With r²SCAN+D4, we obtain for the (110) face of lithium chloride (LiCl) (P4_2/mnm, tetragonal) (11.6 Å film) a surface energy of 0.6 J/m².
Calculations on the (11-20) face of Be2 Li1 Na1 P2 (P-3m1, trigonal) (7.3 Å film) with PBEsol+D3(BJ) yield a theoretical smallest direct gap of 1.721 eV.
Calculations on the neutral hydrogen interstitial in Hf1 N3 Ti2 (P-1, triclinic) (24-atom cell) with PBEsol yield a density of states within about 0.4 eV of the Fermi level of 0.382 states/eV per atom.
With LDA, we obtain for β-W-type Nb3In a density of states within about 0.4 eV of the Fermi level of 1.349 states/eV per atom.
With r²SCAN, we obtain for a phosphorus substitutional on bismuth in trirutile MgBi2O6 (1 in 8) a lattice constant a of 4.841 Å, a lattice constant c of 9.487 Å, a mean distance from the doped site to its 6 nearest neighbours of 1.830 Å and a change in volume per atom of -2.893 %.
Calculations on MoB (Pnma) with r²SCAN yield a formation energy of -0.5 eV per atom. In the lab, MoB (phase not stated) shows a formation enthalpy of -21 kcal/mol (298 K).
Calculations on Fe substituting for Pt (11-fold site) in Pt2Si (P31m) (1 in 18) with r²SCAN yield a density of states within about 0.4 eV of the Fermi level of 0.197 states/eV per atom, a spin polarisation near the Fermi level of -28.50 %, a net spin moment of the cell of 2.874 μB and a largest spin moment on one atom of 2.903 μB.
With LDA, we obtain for Bi2 Cs1 Na5 (P3m1, trigonal) a volume of 34 Å³ per atom.
With PBEsol, we obtain for the (110) face of Co1 Ga1 Ru1 Ta1 (F-43m, cubic) (8.5 Å film) a net magnetic moment of 0.0 μB per atom.
Calculations on Ru substituting for Zn in rock-salt ZnO (Fm-3m) (1 in 27) with r²SCAN yield a theoretical widest gap near the Fermi level of 1.687 eV and a theoretical gap between filled and empty levels of 0.000 eV. As measured, undoped ZnO (P63mc) has a band gap of 3.37 eV (powder, 10 K, photoluminescence).
Calculations on the (11-20) face of NiAs-type titanium monoselenide (P6_3/mmc, hexagonal) (8.4 Å film) with v2-sregTM yield a work function of 3.9 eV.
With r²SCAN+SOC, we obtain for a zinc substitutional on platinum in Pt1 Sn1 Ti6 (Pm-3, cubic) (1 in 4) a density of states within about 0.4 eV of the Fermi level of 1.031 states/eV per atom.
With LDA, we obtain for the (100) face of Bi2 Ca2 Cd1 (Cmc2_1, orthorhombic) (7.1 Å film) a theoretical band gap of 0.2 eV.
With HSE06, we obtain for the (11-20) face of Ge2 Hf1 O6 Ti1 (R3m, rhombohedral) (11.2 Å film) a surface energy of 0.5 J/m².
Calculations on a manganese substitutional on niobium in fergusonite lutetium niobate (C2/c, monoclinic) (1 in 4) with r²SCAN (remark: doubtful: two programs disagree under PBEsol) yield a substitution energy of 5.3 eV.
Calculations on Fe2 Mn1 Ni3 (Amm2, orthorhombic) with PBEsol (remark: without LO-TO splitting) yield a highest zone-center phonon frequency of 305 cm⁻¹.
With r²SCAN, we obtain for Hf6FeIn2 (P-62m) a lattice constant a of 8.000 Å and a lattice constant c of 3.353 Å.
With SevenNet-0 (machine-learned potential), we obtain for Al4 Ba4 N1 O1 P4 (Cmmm, orthorhombic) a volume of 25 Å³ per atom.
With PBEsol, we obtain for a tantalum substitutional on scandium (site 1 of 2) in C2 In1 Sc4 Sn1 (P-6m2, hexagonal) (1 in 16) (remark: doubtful) a substitution energy of -0.1 eV.
Calculations on a nitrogen substitutional on oxygen in layered lithium chromium oxide (R-3m, rhombohedral) (1 in 14) with HSE06 (remark: not the ground state) yield a theoretical gap between filled and empty levels of 2.162 eV, a net spin moment of the cell of 20 μB and a largest spin moment on one atom of 2.873 μB.
Calculations on the (110) face of In1 Mg1 Pt1 (F-43m, cubic) (6.7 Å film) with PBEsol (remark: doubtful) yield a density of states within about 0.2 eV of the Fermi level of 0.472 states/eV per atom.
With LDA, we obtain for the (11-20) face of titanium digermanide (TiGe2) (P6_222, hexagonal) (10.6 Å film) a surface energy of 1.8 J/m².
Calculations on W2S3Se (Cm) with optB88-vdW yield a hole mass (harmonic mean over directions) of 0.735 m_e.
With r²SCAN, we obtain for the (10-10) face of Mg1 Pd1 Y1 (P-62m, hexagonal) (6.4 Å film) a work function of 3.1 eV.